Computed values

Task: estimate the BLYP result for LaZnGe (P6/mmm) (remark: doubtful: it includes the strain energy of another functional's geometry).
Answer: formation energy -0.5 eV per atom

Q: What does MACE-MPA-0 (machine-learned potential) give for PbZn3TeSeS2 (Pm, monoclinic)?
A: The formation energy is -0.5 eV per atom.

Q: What does SevenNet-0 (machine-learned potential) give for Al7InO12 (Pm)?
A: The formation energy is -2.7 eV per atom.

Task: estimate the r2SCAN result for Nb3P2 (P4/mbm).
Answer: formation energy -0.8 eV per atom

Q: What does HSE06 give for gold silicide (Au4Si) (Im-3m, cubic)?
A: The formation energy is 0.0 eV per atom.

Task: estimate the WC result for intermetallic Pd2Sn3 (P-3m1, trigonal).
Answer: formation energy -0.4 eV per atom

Task: estimate the optB86b-vdW result for SrPdAu4 (P-6m2).
Answer: formation energy -0.5 eV per atom

Q: What does PBEsol give for CdGeTeO6 (P312, trigonal)?
A: The formation energy is -1.3 eV per atom.

Q: What does PBEsol give for intermetallic MnRh2 (C2/m, monoclinic) (remark: not the ground state)?
A: The formation energy is -0.1 eV per atom.

Task: estimate the r2SCAN result for Hf3SeS5 (R3, rhombohedral) (remark: doubtful: it includes the strain energy of another functional's geometry).
Answer: formation energy -1.8 eV per atom

Q: What does PET-OMAD-S (machine-learned potential) give for lead cadmium tin telluride (Pb3CdSnTe5) (R3m, rhombohedral)?
A: The formation energy is -0.3 eV per atom.

Q: What does r2SCAN give for Ga2AlBAs4 (R3m, rhombohedral)?
A: The formation energy is -0.3 eV per atom.

Task: estimate the r²SCAN-L result for TaSi5C4Ge2 (P3m1).
Answer: formation energy 0.2 eV per atom

Task: estimate the r²SCAN+rVV10 result for intermetallic Au2Cd3 (R-3m, rhombohedral).
Answer: formation energy -0.1 eV per atom

Task: estimate the PBEsol result for ordered Ti0.5Hf0.5 (Pmma, orthorhombic).
Answer: formation energy 0.0 eV per atom

Task: estimate the PBEsol result for potassium lithium mercury selenide (KLiHgSe2) (I-4m2, tetragonal).
Answer: formation energy -0.9 eV per atom

Task: estimate the rVV10 result for Sn2TeMoS8 (P3m1).
Answer: formation energy -0.2 eV per atom

Q: What does HSE06 give for VMo2W3 (P4/mmm)?
A: The formation energy is -0.1 eV per atom.

Q: What does LDA give for CuPS (Pnma, orthorhombic)?
A: The formation energy is -0.3 eV per atom.

Task: estimate the SevenNet-0 (machine-learned potential) result for silver titanium sulfide (Ag2TiS3) (Cmc21, orthorhombic).
Answer: formation energy -0.6 eV per atom

Task: estimate the PBEsol result for intermetallic ScHfIrPd (F-43m, cubic).
Answer: formation energy -0.9 eV per atom

Task: estimate the HSE06 result for cesium zinc thallium hydride (CsZnTlH4) (I4mm, tetragonal).
Answer: formation energy 0.1 eV per atom

Task: estimate the SevenNet-l3i5+D3(BJ) (machine-learned potential) result for YLu2F3Br6 (C2/m, monoclinic).
Answer: formation energy -2.8 eV per atom

Q: What does r2SCAN give for magnesium metasilicate post-perovskite?
A: The formation energy is -2.9 eV per atom.
Measurements on MgSiO3 (Pbca) find a formation enthalpy of -1546 kJ/mol (298.15 K, critical evaluation of calorimetric and phase-equilibrium data).